Simulation summary

PET-MAD-S 1.6 (machine-learned potential) run on GaAlSb2 (P3m1), uniaxial strain ε = +1.5% along [11-20] finished: energy difference ΔE with respect to the unstrained lattice = 1.662 meV/atom, uniaxial normal stress (compression negative) = 1.216 GPa
TPSS run on KYHf2O6 (P4/mmm) finished: electron band mass = 0.51 m₀
PBE+D3(BJ) run on Ti4S2Se3Te3 (P3m1) finished: average DOS within approximately ±0.4 eV of the Fermi level = 0.646 states/eV per atom, Voigt–Reuss–Hill shear modulus = 10.51 GPa, Hill-averaged Young's modulus = 28.85 GPa, c11 = 72.24 GPa, c12 = 49.95 GPa, c13 = 18.93 GPa
Tersoff (force field) run on GeSi3 (Pmn21), (010) in-plane biaxial strain of -1.5% finished: volume = 20.2 Å^3/atom
DFT (LDA) run on IrInAs (F-43m) finished: average DOS within approximately ±0.2 eV of the Fermi level = 0.482 states/eV per atom, average v_F = 6.270 10⁵ m/s
PBE+D3(BJ) run on Sb2Se3, sheet (remark: without LO-TO splitting) finished: maximum zone-center phonon frequency (no LO-TO splitting) = 214 1/cm
DFT-PBE run on Na2MgC2O6 (R-3), at 2.5 GPa finished: ΔV/V_0 = -3.597 %
PET-MAD-S 1.6 (machine-learned potential) run on Cs2CdHgCl6 (Fm-3m) finished: min. optical phonon freq. at Γ (imag. as negative) = 18.34 1/cm
HSE06@PBE run on Y2O3 (P-421c), (110) in-plane biaxial strain of +2.4% finished: theoretical bandgap = 4.85 eV; vs observed: unstrained Y2O3 (Ia-3): optical gap = 5.61 eV (polycrystal, Tauc analysis of the UV absorption edge)
GW (G0W0 from PBE) run on InP, (001) in-plane biaxial strain of -4.5% finished: theoretical bandgap = 1.00 eV; vs observed: unstrained InP (zinc blende, F-43m): band gap = 1.34 eV (300 K)
DFT-PBE run on MgZn (Fd-3m) finished: average DOS within approximately ±0.2 eV of the Fermi level = 0.350 states/eV per atom, average v_F = 12.21 10⁵ m/s
DFT-PBEsol run on famatinite Cu3SbS4, (100) in-plane biaxial strain of -3% finished: volume = 18.7 Å^3/atom; vs observed: unstrained Cu3SbS4 (I-42m): volume = 19.55 Å³/atom (diffraction)
DFT-r2SCAN run on Pb2CO3Br2 (P4/mbm), at 7.5 GPa finished: volume = 17.7 Å^3/atom; vs observed: Pb2CO3Br2 (P4/mbm) at ambient pressure: volume = 19.67 Å³/atom (diffraction)
DFT-r2SCAN run on Mn3PtC (P-4m2) finished: total magnetic moment per atom = 0.00 Bohr magnetons per atom
MACE-MPA-0 (machine-learned potential) run on MgZn3O4 (Amm2) finished: formation energy from the elements = -1.84 eV per atom
DFT-PBEsol run on TaNbW2O8 (Cmm2) finished: average DOS within approximately ±0.4 eV of the Fermi level = 0.377 states/eV per atom
DFT-HSE06 run on BiScSTe2, sheet (remark: doubtful) finished: E_vac − E_VBM = 6.29 eV
DFT-PBEsol run on GeSi7 (P-43m) finished: volume = 20.4 Å^3/atom
DFT-PBE run on YAlN2 (Cm), Pm order with 50% unlike pairs finished: volume = 14.4 Å^3/atom
DFT (LDA) run on SnCdO2 (P4mm) finished: theoretical bandgap = 0.33 eV
vdW-DF-cx run on hcp Cd finished: average DOS within approximately ±0.2 eV of the Fermi level = 0.249 states/eV per atom, average v_F = 13.04 10⁵ m/s
DFT-r2SCAN run on Ti2Si3C5 (P3m1), uniaxial strain ε = -1% along [0001] finished: ⟨ε_∞⟩ = 10.27, polarization-averaged long-wavelength refractive index = 3.205
GFN1-xTB (tight binding) run on Ge3Sn (P3m1) finished: volume = 26.2 Å^3/atom
AM05 run on MnFePdNi5 (Amm2), -3.6% uniaxial strain along [010] finished: total magnetic moment per atom = 1.21 Bohr magnetons per atom